DFT results

Ag6SbAsS6 (space group R3) by an independent-particle absorption spectrum (r²SCAN, shifted to HSE06's gap) → IPA optical dielectric constant 7.41, independent-particle birefringence Δn in the long-wavelength limit 0.155, static refractive index in the independent-particle approximation 2.72, spread of the absorption onset energy E_onset between polarisations 0.14 eV, computed absorption onset relative to the band gap 0.71 eV
TiAl3-type TaPt3 by r²SCAN+rVV10 → mean atomic volume 15.4 A^3/atom; vs measured: TaPt3 (Pmmn): volume = 15.39 Å³/atom (diffraction)
Hg2Nb2O6Se (space group I-42d) by HSE06 → computed minimum direct band gap 3.28 eV, computed band gap in the presence of spin-orbit coupling 3.17 eV
RbN3 (space group P4/mmm) by HSE06 → computed electronic band gap 5.04 eV
Cs2OsO4 (space group P21/c) by r2SCAN → ρ_calc 5.32 g cm⁻³, cohesive energy (E_coh) 4.50 eV/atom
AgTaO3 (space group R-3c) by r²SCAN+rVV10 → formation energy -2.27 eV/atom
ScOCl (space group Pmmn) by rev-vdW-DF2 → ρ_calc 2.87 g cm⁻³, energy above the convex hull of competing phases 14 meV/atom
LiYSe2 (space group R-3m) by r²SCAN+rVV10 → ρ_calc 4.62 g cm⁻³, energy above the convex hull of competing phases -60 meV/atom, cohesive energy (E_coh) 4.81 eV/atom
Hf2TaTc2Ir (space group P4/mmm) by PBEsol → formation energy -0.67 eV/atom
Zr2TaCN2 (space group R3m) by r2SCAN → mean atomic volume 11.9 A^3/atom
SnS (space group Pnma) by HSE06 → computed electronic band gap 0.48 eV; vs measured: band gap = 1.08 eV (orthorhombic)
cubic BaSnO3 (space group Pm-3m) by DD-r²SCANH with spin-orbit coupling → computed electronic band gap 3.67 eV; vs measured: band gap = 2.99 eV (cubic perovskite, single crystal, 297 K, indirect, optical transmission)